Simulation summary

Sn2SSeTe2 (space group C2) by HSE06 => calculated smallest valence-to-conduction band gap at the same k-point 1.143 eV
tetragonal Ge2LuNbO8 (space group I-4) by LDA => calculated smallest valence-to-conduction band gap at the same k-point 2.837 eV
hexagonal yttrium silver oxide YAgO2 (space group P6_3/mmc), pressure: 12 GPa by HSE06 => calculated smallest valence-to-conduction band gap at the same k-point 4.297 eV
orthorhombic strontium oxide SrO2 (space group Cmcm), ε_[100] = -3%, uniaxial by B3LYP => calculated smallest valence-to-conduction band gap at the same k-point 5.076 eV
cubic calcium zirconium selenide Ca6ZrSe8 (space group Fm-3m), pressure: 2 GPa by HSE06 => calculated smallest valence-to-conduction band gap at the same k-point 2.471 eV
cubic AgBiBr6Cs2 by HSE06 => calculated smallest valence-to-conduction band gap at the same k-point 3.238 eV; vs measured: AgBiBr6Cs2 (Fm-3m): smallest direct gap = 2.5 eV (film, optical absorption)
Sc2InAlN4 (space group P4mm) by evGW0@r2SCAN => calculated smallest valence-to-conduction band gap at the same k-point 1.754 eV
tetragonal scandium aluminum nitride ScAlN2 (space group P-4m2), (001) biaxial strain, ε = -1% by LC-ωPBE => calculated smallest valence-to-conduction band gap at the same k-point 9.536 eV
triclinic Br2ClY (space group P1) by PBE0 => calculated smallest valence-to-conduction band gap at the same k-point 6.110 eV
monoclinic hafnium titanium sulfide HfTi4S10 (space group C2/m), (001) biaxial strain, ε = -0.8% by PBEsol0 => calculated smallest valence-to-conduction band gap at the same k-point 1.465 eV
tetragonal lithium strontium gold oxide LiSr2AuO4 (space group P4/mmm) by M11-L => calculated smallest valence-to-conduction band gap at the same k-point 2.275 eV
Na2ScF5 (space group Immm), at 6 GPa by r2SCAN+SOC => calculated smallest valence-to-conduction band gap at the same k-point 7.129 eV
zinc-blende AlN, ε_[001] = +4.5%, uniaxial by DD-RSH-CAM => calculated smallest valence-to-conduction band gap at the same k-point 5.998 eV; vs measured: AlN (F-43m): smallest direct gap = 5.93 eV (film, spectroscopic ellipsometry)
rhombohedral magnesium mercury zinc telluride MgHg2Zn2Te5 (space group R3m) by DD-r2SCANH+SOC => calculated smallest valence-to-conduction band gap at the same k-point 0.906 eV
orthorhombic MgO3Si (space group Ibam), shear strain of +2.25% between the [001] and [010] directions by HSE06 => calculated smallest valence-to-conduction band gap at the same k-point 6.521 eV, E(ε) − E(0) 1.159 meV/atom, shear component of the stress tensor 1.181 GPa; vs measured: unstrained MgO3Si (enstatite, Pbca): band gap = 8.8 eV (300 K, normal-incidence specular reflectance)
GaAsS4 (space group I-4), at 3 GPa by vdW-DF3-opt2 => calculated smallest valence-to-conduction band gap at the same k-point 1.547 eV
Ruddlesden–Popper Cd2Cl7Cs3 by HSE06 => calculated smallest valence-to-conduction band gap at the same k-point 4.312 eV
orthorhombic Be3CdS3Se (space group Pmm2), ε_[100] = -1.5%, uniaxial by HSE06 => calculated smallest valence-to-conduction band gap at the same k-point 3.666 eV, E(ε) − E(0) 1.577 meV/atom, uniaxial normal stress (compression negative) -1.956 GPa
tetragonal BeCN2 (space group I-4m2), uniaxial strain ∥ [001]: +2%, transverse dimensions constant by HSE06 => calculated smallest valence-to-conduction band gap at the same k-point 5.314 eV
rhombohedral sodium barium silver bromide NaBa2AgBr6 (space group R3) by r2SCAN => calculated smallest valence-to-conduction band gap at the same k-point 3.641 eV
rhombohedral Ge5SSe3Te (space group R3m), pressure: 1.5 GPa by HSEsol+SOC => calculated smallest valence-to-conduction band gap at the same k-point 0.524 eV
tetragonal lutetium silver gallium sulfide LuAg2GaS4 (space group I-4) by r2SCAN => calculated smallest valence-to-conduction band gap at the same k-point 2.187 eV
rhombohedral scandium yttrium nitride Sc5Y3N8 (space group R-3m) by r2SCAN0 => calculated smallest valence-to-conduction band gap at the same k-point 2.724 eV
tetragonal B2PSb (space group P-4m2), shear strain of +3.38% between the [110] and [001] directions by r2SCAN+D4 => calculated smallest valence-to-conduction band gap at the same k-point 0.803 eV
orthorhombic rubidium potassium gold phosphide RbKAuP (space group Ama2) by HSE06 => calculated smallest valence-to-conduction band gap at the same k-point 1.559 eV
InGa5As6 (space group P31m) by PBEsol => calculated smallest valence-to-conduction band gap at the same k-point 0.189 eV
trigonal Al2CaO8Si2 (space group P-3) by HSE06 => calculated smallest valence-to-conduction band gap at the same k-point 6.876 eV
tetragonal Ag2GeHgSe4 (space group I-42m), using the K2HgGeSe4 cell parameters by HSE06 => calculated smallest valence-to-conduction band gap at the same k-point 0.966 eV
trigonal magnesium mercury zinc selenide MgHgZnSe3 (space group P3m1) by r2SCAN+D4 => calculated smallest valence-to-conduction band gap at the same k-point 0.760 eV
rhombohedral Ge3Si (space group R3m), (0001) biaxial strain, ε = +1.5% by r2SCAN+rVV10 => calculated smallest valence-to-conduction band gap at the same k-point 0.413 eV
rhombohedral lead bismuth iodide Pb2BiI (space group R-3m) by SCAN0 => calculated smallest valence-to-conduction band gap at the same k-point 0.515 eV
orthorhombic gallium aluminum phosphide GaAl5P6 (space group Pmm2) by r2SCAN => calculated smallest valence-to-conduction band gap at the same k-point 1.893 eV